With r2SCAN, we obtain for PaRhAs [P63/mmc] a volume of 19.6 Å³/atom.
Calculations on BaI₂ [No. 225] with PBE yield a volume of 48.4 Å³/atom. Measurements on BaI2 (Pnma) find a volume of 42.18 Å³/atom (diffraction).
Calculations on NaNi₂As₂ [No. 139] with BEEF-vdW yield a volume of 17.1 Å³/atom.
Calculations on (POCl₃)(Cl₂) [No. 7] with r2SCAN+D4 yield a volume of 27.1 Å³/atom.
Calculations on ScCoGeH2 [Cm] (no spin) with r2SCAN+rVV10 yield a volume of 10.4 Å³/atom.
With r2SCAN+rVV10, we obtain for RbBr₃ [No. 140] a volume of 35.7 Å³/atom.
Calculations on Na₂LuBiS₄ [No. 119] with r2SCAN+rVV10 yield a volume of 21.9 Å³/atom.
With r2SCAN+D4, we obtain for ScZr3Cl4 [R-3m] a volume of 22.9 Å³/atom.
Calculations on SrRh2B2 [I4/mmm] with PBE yield a volume of 16.2 Å³/atom. Measurements on SrRh2B2 (Fddd) find a volume of 15.02 Å³/atom (diffraction).
Calculations on (H₃O)SiH₃F₂ [No. 1] with r2SCAN+D4 yield a volume of 10.4 Å³/atom.
With r2SCAN, we obtain for Na5GaGe2 [P21/m] a volume of 26.3 Å³/atom.
Calculations on LaFeMoO6 [P21/m] with r2SCAN+U yield a volume of 13.1 Å³/atom.
With PBE, we obtain for FeSbS [P21/c] a volume of 16.7 Å³/atom. Experiment gives it a volume of 16.59 Å³/atom (diffraction).
With r2SCAN+rVV10, we obtain for Rb₂PdI₅ [No. 65] a volume of 41.6 Å³/atom.
Calculations on Cs₂AgHgF₆ [No. 139] with r2SCAN yield a volume of 18.9 Å³/atom.
Calculations on K2CrH2O [Immm] with r2SCAN yield a volume of 16.8 Å³/atom.